DFT results

## TiAg3F7 (space group R3m, no. 160)
PET-MAD-S 1.6 (machine-learned potential) results
B0: 66 GPa

## AlGaB2N4 (space group Amm2, no. 38), +1.6% biaxial strain in the (001) plane, other dimensions held
PET-OMAD-S (machine-learned potential) results
ΔE vs. the undeformed cell: 7.383 meV/atom
average in-plane stress (σxx + σyy)/2 (tensile > 0): 8.722 GPa

## Ir2Mo5Ti (space group P-4m2, no. 115)
PBEsol results
electronic DOS in a window of about ±0.2 eV centered on the Fermi energy: 1.013 states/eV per atom
Voigt–Reuss–Hill shear modulus: 119.0 GPa
aggregate Young's modulus Y (VRH): 313.5 GPa
c11: 524.6 GPa
c12: 172.7 GPa
c13: 165.3 GPa

## SrGeTa2O8 (space group C2/m, no. 12)
r²SCAN results
remark: without LO-TO splitting
highest phonon wavenumber at q = 0 (without LO–TO splitting): 944 cm⁻¹

## 3R beta-CuCNS
PBEsol results
remark: doubtful: two programs disagree under PBEsol
orientation-averaged phonon thermal conductivity at room temperature: 4.523 W m-1 K-1
300 K lattice thermal conductivity (LTC) transverse to the c axis: 3.386 W m-1 K-1
κL along the c axis at room temperature: 6.797 W m-1 K-1
directionally averaged lattice thermal conductivity at room temperature without isotope scattering: 4.541 W m-1 K-1

## InAl4As4Sb (space group I-4m2)
GFN1-xTB (tight binding) results
cell volume per atom: 23.2 Å³ per atom

## Y2AsN (space group P4/mmm, no. 123)
HISS results
remark: without LO-TO splitting
highest phonon wavenumber at q = 0 (without LO–TO splitting): 295 cm⁻¹

## Zn4In3Pd (space group P4/mmm, no. 123)
HISS results
lowest optical phonon frequency at Γ (imaginary shown as negative): -27.33 cm⁻¹

## TaTlF6 (space group Fm-3m, no. 225)
TASK results
theoretical minimum vertical band gap: 6.517 eV

## Ta2AsP (space group R3m, no. 160)
r²SCAN results
remark: doubtful
intraband plasma energy for polarisation parallel to the c axis: 5.062 eV
ρ0 × λ (∥ c): 9.742 10⁻¹⁶ Ω m²

## chalcopyrite cadmium silicon phosphide, at 1 GPa
PET-OMAD-S (machine-learned potential) results
cell volume per atom: 20.7 Å³ per atom

## Cu4Si (space group I4/m, no. 87)
LDA results
formation energy from the elements: -0.10 eV per atom

## MgCa3PNI2 (space group Pm, no. 6)
TM results
theoretical Eg: 1.71 eV

## Al3PtWTi (space group Amm2, no. 38)
PBEsol results
electronic DOS in a window of about ±0.2 eV centered on the Fermi energy: 0.367 states/eV per atom
Voigt–Reuss–Hill shear modulus: 82.25 GPa
aggregate Young's modulus Y (VRH): 212.7 GPa
polarization-averaged intraband plasma energy: 2.886 eV
directionally averaged resistivity–mean free path product: 25.23 10⁻¹⁶ Ω m²
isotropic Poisson ratio (VRH): 0.293

## AlB2-type niobium diboride (space group P6/mmm, no. 191), +1.6% biaxial strain in the (10-10) plane
HSE06 results
lowest optical phonon frequency at Γ (imaginary shown as negative): 395.8 cm⁻¹

## Y4Co4SiGe3 (space group I4mm)
LDA results
electronic DOS in a window of about ±0.4 eV centered on the Fermi energy: 0.922 states/eV per atom

## Sr3SeTe2 (space group P-3m1, no. 164)
PBEsol results
cell volume per atom: 33.8 Å³ per atom

## Al2RhRu2Nb (space group P2/m, no. 10)
MACE-MPA-0 (machine-learned potential) results
ω_max(Γ) of the simulation cell: 312.7 cm⁻¹

## cuprous nitride (Cu3N) (space group Pm-3m, no. 221)
LDA results
theoretical Eg: 0.21 eV
observed: optical gap 1.92 eV (anti-ReO3, UV-vis absorption)

## KRb3Po2 (space group P-4m2, no. 115)
PET-MAD-S 1.6 (machine-learned potential) results
Voigt–Reuss–Hill shear modulus: 6.60 GPa
aggregate Young's modulus Y (VRH): 16.69 GPa
ω_max(Γ) of the simulation cell: 125.7 cm⁻¹
energy relative to the composition-weighted average of K2Po and Rb2Po in their Fm-3m forms: 6.626 meV/atom
isotropic Poisson ratio (VRH): 0.265
vL (polycrystal): 2.355 km s⁻¹

## CaPtFeSi2 (space group I-4m2)
PET-OMat-S (machine-learned potential) results
formation energy from the elements: -0.72 eV per atom

## silver gallium diselenide (AgGaSe2) (space group P-4m2, no. 115)
BEEF-vdW results
cell volume per atom: 26.4 Å³ per atom
observed: AgGaSe2 (I-42d): volume 24.26 Å³/atom (diffraction)

## B1 calcium telluride
PBEsol results
Voigt–Reuss–Hill shear modulus: 25.34 GPa
aggregate Young's modulus Y (VRH): 62.91 GPa
c11: 93.94 GPa
c12: 13.86 GPa
c44: 18.49 GPa
ω_max(Γ) of the simulation cell: 172.3 cm⁻¹

## AlGaIn2Sb4 (space group P3m1, no. 156)
HSE06 results
cell volume per atom: 32.1 Å³ per atom